| Formula | Space group | Case | measured | Theory | Result |
|---|---|---|---|---|---|
| WMoS4 | C2/m | at 3 GPa | WMoS4 (alloy, P63/mmc) at ambient pressure: smallest direct gap = 1.92 eV (80 K, reflectance) | HSE03 | computed smallest direct gap 1.869 eV |
| ZnNaHBr2 | Pmmm, orthorhombic | on the lattice of NaZnHCl2 | - | DFT-LDA | computed band gap 1.10 eV |
| CuAu-ordered In0.5Ga0.5P | - | - | In0.5Ga0.5P (alloy, F-43m): band gap = 1.98 eV | DFT (PBEsol) | computed smallest direct gap 0.905 eV |
| GaInAsSb | R3m, rhombohedral | +1% biaxial strain in the (10-10) plane | - | DFT (PBE) | density of states at the Fermi level 0.100 states/eV per atom |
| AgNaH2O2 | P21212, orthorhombic | +2% uniaxial strain along [100] | - | DFT (PBEsol) | computed band gap 1.38 eV |
| Ca3AsSb | Pmm2, orthorhombic | - | - | PET-OMAD-S (machine-learned potential) | lowest optical phonon at the zone centre (negative if imaginary) 69.78 cm⁻¹ |
| W2ZnCdO8 | P2, monoclinic | +3% biaxial strain in the (010) plane | - | HSE06@PBE | computed band gap 4.66 eV |
| IrNa4O4 | I4/m, tetragonal | - | - | PW91 | net moment 0.33 μB per atom |
| ScLiCs2Cl6 | R-3m, rhombohedral | - | volume = 27.66 Å³/atom (diffraction) | SevenNet-l3i5 (machine-learned potential) | volume 29.0 Å³ per atom |
| nickel disilicide (NiSi2) | I4/mmm, tetragonal | - | NiSi2 (cubic, Fm-3m): density = 4.89 g/cm³ | DFT (PBEsol) | density 5.107 g/cm³; mean distance to the nearest neighbour 2.313 Å; lattice constant a 3.275 Å; lattice constant c 6.963 Å; shortest distance from Ni to another atom 2.313 Å |
| Cr3PO7 | R3m, rhombohedral | - | - | PBE+U | energy of formation -2.30 eV per atom |
| PtNa2H4 | I4/mmm, tetragonal | +3% biaxial strain in the (100) plane | - | PBE0@PBE | computed band gap 3.93 eV |
| CoPt2MnB2 | Cm, monoclinic | - | - | revPBE | density of states within about 0.2 eV of the Fermi level 0.699 states/eV per atom; spin polarisation near the Fermi level -28.50 %; largest spin moment on one atom 3.067 μB |
| ZrTi3CrN5 | I4mm, tetragonal | -1.6% biaxial strain in the (001) plane | - | DFT (PBEsol) | net moment 0.23 μB per atom |
| titanium(III) chloride (TiCl3) | P-31m, trigonal | - | - | PBE+D3(BJ) | net moment 0.25 μB per atom |
| P4Te3 | R-3m, rhombohedral | - | - | DFT-LDA | volume 21.2 Å³ per atom |
| zirconium germanate (ZrGeO4) | P-4m2, tetragonal | - | - | PBEsol+U | mean electron mass 0.25 electron masses |
| CdZn2S3 | Cmc21, orthorhombic | - | - | MACE-MPA-0 (machine-learned potential) | energy of formation -0.75 eV per atom |
| VTiHfN3 | P3m1, trigonal | at 8 GPa | - | DFT-LDA | density of states within about 0.2 eV of the Fermi level 0.480 states/eV per atom |
| ordered Hg0.5Zn0.5Br2 | - | 2D sheet | - | DFT (PBE) | ionization potential 6.71 eV |
| Al2Zr6CO | C2/m, monoclinic | +2.4% biaxial strain in the (001) plane | - | SevenNet-0 (machine-learned potential) | volume 18.2 Å³ per atom |
| Hf2SrBaO6 | I4/mmm, tetragonal | - | - | SCAN | computed band gap 4.09 eV |
| PtRb2C2 | P-3m1, trigonal | - | volume = 26.08 Å³/atom (diffraction) | r2SCAN+rVV10 | volume 25.7 Å³ per atom |
| Mg3P2 | P-3m1 | +1% biaxial strain in the (0001) plane, other dimensions held | - | DFT (PBEsol) | energy relative to the unstrained cell 2.017 meV/atom; mean in-plane stress, positive in tension 1.656 GPa |